DFT results

We ran DFT-HSE06 on KSr3SbO6 [R-3c] and found that its computed minimum direct energy gap is 4.63 eV.

When dimagnesium tricarbide [Pnnm] is calculated with DFT-HSE06, the computed minimum direct energy gap is 3.51 eV.

When Sc4Sn3O12 [P-1] is calculated with DFT-HSE06, the computed minimum direct energy gap is 4.51 eV.

We ran DFT-HSE06 on CsRbWMo2Tc3Sb3Se3 [P21/m] and found that its computed minimum direct energy gap is 0.43 eV.

We ran DFT-HSE06 on InAlAs2 [R3m] and found that its computed minimum direct energy gap is 1.39 eV and its computed band gap including spin-orbit coupling is 1.26 eV.

When CuP3 [I-42d] is calculated with HSEsol, the computed minimum direct energy gap is 1.06 eV, the mass per unit volume is 3.87 g cm⁻³ and the energy relative to competing phases is 78 meV/atom.

We ran HSEsol on YSc3O6 [Ia-3] and found that its computed minimum direct energy gap is 5.46 eV, its computed band gap including spin-orbit coupling is 5.41 eV, its mass per unit volume is 4.32 g cm⁻³ and its energy relative to competing phases is 34 meV/atom.

When KLaMgTeO6 [R3] is calculated with DFT-HSE06, the computed minimum direct energy gap is 4.65 eV and the computed band gap including spin-orbit coupling is 4.55 eV.

We ran DFT-r2SCAN on PbSc2O4 [Pnma] and found that its computed minimum direct energy gap is 3.36 eV.

When AlIrTa2O8 [Cmm2] is calculated with PBE0, the computed minimum direct energy gap is 3.80 eV, the mass per unit volume is 9.16 g cm⁻³ and the energy relative to competing phases is 21 meV/atom.

When ordered CuAlTe1.5Se0.5 [Pmn21] is calculated with r²SCAN+rVV10, the computed minimum direct energy gap is 1.04 eV.

We ran DFT-HSE06 on La2FeGaO6 [P21/c] and found that its computed minimum direct energy gap is 3.70 eV, its mass per unit volume is 6.93 g cm⁻³ and its energy relative to competing phases is 10 meV/atom.

We ran DFT-HSE06 on Ba2CdTeO6 [I4/m] and found that its computed minimum direct energy gap is 3.02 eV and its computed band gap including spin-orbit coupling is 3.02 eV. In the lab, it shows a band gap of 3.3 eV (powder, diffuse reflectance).

When Sr2AlV2O9 [P21/m] is calculated with r²SCAN+U, the computed minimum direct energy gap is 0.91 eV.

We ran DFT-HSE06 on burnt lime [P63/mmc] and found that its computed minimum direct energy gap is 5.83 eV, its mass per unit volume is 3.36 g cm⁻³ and its energy relative to competing phases is 86 meV/atom. Experiment gives CaO (Fm-3m) a density of 3.35 g/cm³ (theoretical (fully dense)). Experiment gives CaO (phase not stated) a smallest direct gap of 6.93 eV (85 K, from exciton states).

When NaYGeS3 [P21/m] is calculated with r²SCAN+rVV10, the computed minimum direct energy gap is 1.91 eV.

We ran DFT-HSE06 on Ag2Cd2P3S9 [R32] and found that its computed minimum direct energy gap is 2.86 eV, its mass per unit volume is 3.31 g cm⁻³ and its energy relative to competing phases is 7 meV/atom.

We ran DFT-r2SCAN on NiW2O6 [P42/mnm] and found that its computed minimum direct energy gap is 1.10 eV.

When CsRbTlAlO4 [I-4] is calculated with DFT-HSE06, the computed minimum direct energy gap is 3.49 eV and the computed band gap including spin-orbit coupling is 3.32 eV.

When CuHgAlTe3 [C2221] is calculated with DFT-HSE06, the computed minimum direct energy gap is 1.31 eV.

When Zn2AlSiPSe4 [C2221] is calculated with DFT-HSE06, the computed minimum direct energy gap is 2.72 eV and the computed band gap including spin-orbit coupling is 2.63 eV.

When BiScTeO6 [P-31c] is calculated with DFT-HSE06, the computed minimum direct energy gap is 3.47 eV.

When distrontium stannate [P42/ncm] is calculated with DFT-HSE06, the computed minimum direct energy gap is 4.56 eV and the computed band gap including spin-orbit coupling is 4.57 eV. When Sr2SnO4 (Cmce) is measured, the optical gap is 4.6 eV (roughly, at an unstated temperature, by optical absorption).

We ran DFT-HSE06 on Pb3HfO8 [P2] and found that its computed minimum direct energy gap is 1.87 eV.

When Na2SrGeSb2(PO4)6 [C2/c] is calculated with DFT-HSE06, the computed minimum direct energy gap is 5.30 eV.

We ran DFT-HSE06 on HgVO3 [P-1] and found that its computed minimum direct energy gap is 3.04 eV.

We ran DFT-HSE06 on CsGeOF [Pna21] and found that its computed minimum direct energy gap is 3.97 eV, its computed band gap including spin-orbit coupling is 3.96 eV, its mass per unit volume is 3.79 g cm⁻³ and its energy relative to competing phases is 43 meV/atom.

We ran HSEsol on Mg2Pt2SnO6(OH)4 [R-3] and found that its computed minimum direct energy gap is 4.03 eV, its mass per unit volume is 4.58 g cm⁻³ and its energy relative to competing phases is 103 meV/atom.

When BaSr2O3 [P-3m1] is calculated with DFT-HSE06, the computed minimum direct energy gap is 4.15 eV.

We ran DFT-HSE06 on tellurium(VI) oxide [Pnma] and found that its computed minimum direct energy gap is 3.04 eV and its computed band gap including spin-orbit coupling is 3.01 eV. In the lab, TeO3 (R-3c) shows an optical gap of 3.1 eV (at an unstated temperature, by diffuse reflectance).

When YCuTh2O5S [P4/nmm] is calculated with DFT-HSE06, the computed minimum direct energy gap is 2.71 eV and the computed band gap including spin-orbit coupling is 2.70 eV.

We ran DFT-HSE06 on ScSnF5·H2O [Cm] and found that its computed minimum direct energy gap is 5.43 eV.